Within PBEsol, Fe2CoSi [Cmcm] (remark: the magnetic order is undecided) is found to have a magnetic moment per atom of 1.11 μB/atom. In experiments on Fe2CoSi (inverse Heusler Xa (Hg2CuTi type), F-43m), the saturation moment per atom is 1.248 μB.
LuYCo2C2 [P-4m2] (double counting: fixed, bands: pbesol, kelvin: 600) was studied in PBEsol+DMFT at 600 K with a fixed double counting, paramagnetic, where its band gap of the paramagnetic state from DMFT equals 0.0 eV, its m*/m_band (DMFT) equals 2.22, its Sommerfeld coefficient γ per formula unit from DMFT equals 37.1 mJ/(mol K²), its max. long-lived local moment mz (DMFT, PM phase) equals 0.63 μB and its largest instantaneous local magnetic moment along one axis from DMFT equals 1.54 μB.
Within r2SCAN, Sc₂Sr₂O₅ [Pnma, orthorhombic] is found to have a magnetic moment per atom of 0.00 μB/atom.
LiFe3Ni3SiP3 [P-6m2] was studied in PBEsol+DMFT at 600 K with a fixed double counting, where its DMFT magnetic-ion character of the band-edge states (lesser of the two edge values, 0 if there is no gap or a broad band defines it) equals 0.00 %.